Calculated properties

AM05 predicts that Hg2Ca3 (#127) (remark: without LO-TO splitting) has a highest-frequency Γ mode without LO–TO splitting of 191 cm⁻¹.

PBE gives MoW (#65) (remark: without LO-TO splitting) a highest-frequency Γ mode without LO–TO splitting of 245 cm⁻¹.

PBEsol gives TiGeO4 (#65) (remark: without LO-TO splitting) a highest-frequency Γ mode without LO–TO splitting of 799 cm⁻¹.

PET-MAD-S 1.6 (machine-learned potential) gives CaCl2 (#225) (remark: without LO-TO splitting) a highest-frequency Γ mode without LO–TO splitting of 200 cm⁻¹.

PET-OMAD-S (machine-learned potential) gives TaW4GeSi9 (I4mm) (remark: without LO-TO splitting) a highest-frequency Γ mode without LO–TO splitting of 424 cm⁻¹.

Stillinger-Weber (force field) gives Cd7HgS6Te2 (#156) (remark: without LO-TO splitting) a highest-frequency Γ mode without LO–TO splitting of 368 cm⁻¹.

PBE predicts that InAlO3 (R3m) (-0.75% biaxial strain in the (10-10) plane) (remark: without LO-TO splitting) has a highest-frequency Γ mode without LO–TO splitting of 642 cm⁻¹.

PBE predicts that ZnCd5S5Se (#156) (remark: without LO-TO splitting) has a highest-frequency Γ mode without LO–TO splitting of 284 cm⁻¹.

EAM (force field) predicts that Ta3WMo3 (R3m) (remark: without LO-TO splitting) has a highest-frequency Γ mode without LO–TO splitting of 228 cm⁻¹.

PBE gives LiNbO3-type TaLiO3 (-2.4% (0001) biaxial strain) (remark: without LO-TO splitting) a highest-frequency Γ mode without LO–TO splitting of 895 cm⁻¹.

PBE gives CdSnSTe (#160) (at the lattice parameters of PbCdSTe) (remark: without LO-TO splitting) a highest-frequency Γ mode without LO–TO splitting of 159 cm⁻¹.

PBE+D3(BJ) predicts that CdI2-type PtSe2 (P = 2 GPa) (remark: without LO-TO splitting) has a highest-frequency Γ mode without LO–TO splitting of 219 cm⁻¹.

PBE predicts that a 2D slab of TaS2 (remark: without LO-TO splitting) has a highest-frequency Γ mode without LO–TO splitting of 385 cm⁻¹.

SevenNet-l3i5 (machine-learned potential) gives ZrSi7C8 (P3m1) (remark: without LO-TO splitting) a highest-frequency Γ mode without LO–TO splitting of 887 cm⁻¹.

MEAM (force field) gives hcp Fe (+1.5% (0001) biaxial strain) (remark: without LO-TO splitting) a highest-frequency Γ mode without LO–TO splitting of 258 cm⁻¹.

Experimentally, unstrained La2O3 (P-3m1) has a highest zone-centre phonon of 408 cm⁻¹ (single crystal, Raman spectroscopy). PBEsol predicts that C-type La2O3 (+0.8% (111) biaxial strain) (remark: without LO-TO splitting) has a highest-frequency Γ mode without LO–TO splitting of 505 cm⁻¹.

LDA gives a sheet of GeSSe (remark: without LO-TO splitting) a highest-frequency Γ mode without LO–TO splitting of 365 cm⁻¹.

PBE predicts that a sheet of Al2SeS (+2% biaxial strain in its plane) (remark: without LO-TO splitting) has a highest-frequency Γ mode without LO–TO splitting of 455 cm⁻¹.

LDA predicts that VSe2 (P-3m1) (remark: not the ground state; without LO-TO splitting) has a highest-frequency Γ mode without LO–TO splitting of 358 cm⁻¹.

r2SCAN+D3(BJ) predicts that 1T-TiSe2 (-2% (0001) biaxial strain) (remark: without LO-TO splitting) has a highest-frequency Γ mode without LO–TO splitting of 322 cm⁻¹.

PET-OMat-S (machine-learned potential) predicts that Fe2ScNaO4 (#123) (remark: without LO-TO splitting) has a highest-frequency Γ mode without LO–TO splitting of 625 cm⁻¹.

r2SCAN gives NbTaP2 (#44) ((010)-plane biaxial strain: +2.4%, cell clamped out of plane) (remark: without LO-TO splitting) a highest-frequency Γ mode without LO–TO splitting of 378 cm⁻¹.

MACE-MPA-0+D3(BJ) (machine-learned potential) predicts that AlGaS3 (#12) (remark: without LO-TO splitting) has a highest-frequency Γ mode without LO–TO splitting of 387 cm⁻¹.

PBE predicts that cubic perovskite MgAgF3 (remark: without LO-TO splitting) has a highest-frequency Γ mode without LO–TO splitting of 486 cm⁻¹.